L10 FeNi by DFT (PBEsol) => unit-cell parameter a 2.472 angstrom, lattice parameter c 3.524 angstrom, D_calc 8.831 g cm⁻³, average nearest-neighbor distance 2.472 angstrom, shortest Ni nearest-neighbour distance 2.472 angstrom, maximum first-shell bond length around nickel 2.482 angstrom [expt.: a = 2.533, c = 3.582 Å (diffraction); FeNi (tetrataenite, P4/mmm): density = 8.275 g/cm³ (calculated from cell)]
Fe2B in I4/mcm, -1.2% biaxial strain in the (001) plane by DFT (PBEsol) => strain perpendicular to the (001) plane 0.794 %
cubic SrSnS3 in Pm-3m, no. 221 by r2SCAN meta-GGA => D_calc 4.008 g cm⁻³, average nearest-neighbor distance 2.710 angstrom, unit-cell parameter a 5.005 angstrom, S-site bond length averaged over the 2 nearest neighbours 2.502 angstrom
trigonal PbMg2Cl6 in P-31m, no. 162 by DFT (PBEsol) => minimum optical phonon frequency ω_min at the Γ point (imaginary modes negative) 47.12 1/cm
chalcopyrite cadmium silicon phosphide by r2SCAN meta-GGA => unit-cell parameter a 5.693 angstrom, lattice parameter c 10.47 angstrom, D_calc 3.962 g cm⁻³, average nearest-neighbor distance 2.332 angstrom [expt.: a = 5.678, c = 10.431 Å (chalcopyrite, 298 K), density = 4 g/cm³ (chalcopyrite)]
orthorhombic YNi2P2 in Fddd, no. 70, cell parameters taken from YNi2B2 by r2SCAN meta-GGA => average nearest-neighbor distance 2.117 angstrom, P-site bond length averaged over the 4 nearest neighbours 2.031 angstrom
CsKMg2BiSb in Aem2, on the lattice of RbKMg2BiSb by DFT (PBEsol) => calculated band gap 0.85 eV
tetragonal BaPbRhGe2 in I4mm, no. 107 by HSE06 hybrid DFT => formation enthalpy -0.54 eV atom⁻¹
hexagonal TiIrGe in P-6m2, no. 187 by HISS => DOS near EF (about ±0.2 eV) 0.454 states/eV per atom, ⟨vF⟩ 6.194 10⁵ m/s, modulus of rigidity (Hill average) 92.78 GPa, modulus of elasticity (Hill average) 245.8 GPa, E − E(Pnma) 35.48 meV per atom, Voigt-Reuss-Hill Poisson ratio ν_VRH 0.325
Fe2MnPd in Fm-3m, at 20 GPa by HSE06 hybrid DFT => calculated band gap 0.00 eV
hexagonal MnPt3 in P6_3/mmc, no. 194 by OFR2 => formation enthalpy -0.32 eV atom⁻¹
LaOs2In2B in P4/mmm by PET-OMat-S (machine-learned potential) => formation enthalpy -0.18 eV atom⁻¹
monoclinic Hg2AlBi5 in Cm, no. 8 by DFT (PBEsol) => D_calc 11.01 g cm⁻³, average nearest-neighbor distance 2.955 angstrom, lattice parameter b 9.252 angstrom, Al-site bond length averaged over the 8 nearest neighbours 3.156 angstrom
tetragonal YbPd2Pt in P4/mmm, no. 123, under biaxial strain of -1.6% in the (001) plane by DFT (PBEsol) => DOS near EF (about ±0.2 eV) 0.964 states/eV per atom, ⟨vF⟩ 3.501 10⁵ m/s, E_strain 4.556 meV per atom, mean in-plane stress (negative in compression) -2.937 GPa
hexagonal NiCo5Ge3 in P6_3/mcm, no. 193, at 6 gigapascals by r2SCAN meta-GGA (remark: doubtful) => V/N 11.1 A^3/atom
CsCrTe2 in R3m by r2SCAN meta-GGA => electron band mass 0.35 mₑ
monoclinic Pb4SSe2Te in C2/m, no. 12, under biaxial strain of +0.75% in the (001) plane by rev-vdW-DF2 => calculated lowest direct band-gap energy E_dir 0.435 eV
rhombohedral LiLu2FeO6 in R-3, no. 148, spin-parallel state by PBEsol+U => V/N 10.1 A^3/atom
Hf6RhSn2 in P-62m by DFT (PBEsol) => DOS near EF (about ±0.2 eV) 0.793 states/eV per atom
cubic CsVCl6 in F-43m, no. 216 by DFT-LDA => V/N 25.9 A^3/atom
orthorhombic Zr6FeZn5 in Immm, no. 71 by SevenNet-l3i5 (machine-learned potential) => minimum optical phonon frequency ω_min at the Γ point (imaginary modes negative) -46.55 1/cm
GeO2 in Fm-3m by HSE06+D3(BJ) => calculated band gap 1.10 eV [expt.: GeO2 (rutile, P42/mnm): band gap = 4.6 eV]
hexagonal NbCo2 in P6_3/mmc, no. 194, -1.5% strain applied along the [0001] axis by AM05 => net magnetic moment μ 0.28 μB/atom
Rb2Pb3Te5 in C2/m by PET-MAD-S 1.6 (machine-learned potential) => modulus of rigidity (Hill average) 9.04 GPa, modulus of elasticity (Hill average) 23.47 GPa, Voigt-Reuss-Hill Poisson ratio ν_VRH 0.298, longitudinal wave velocity of the polycrystalline aggregate 2.315 km s⁻¹, transverse elastic wave velocity in the polycrystal 1.242 km s⁻¹, Debye temperature from elastic wave velocities 120.2 K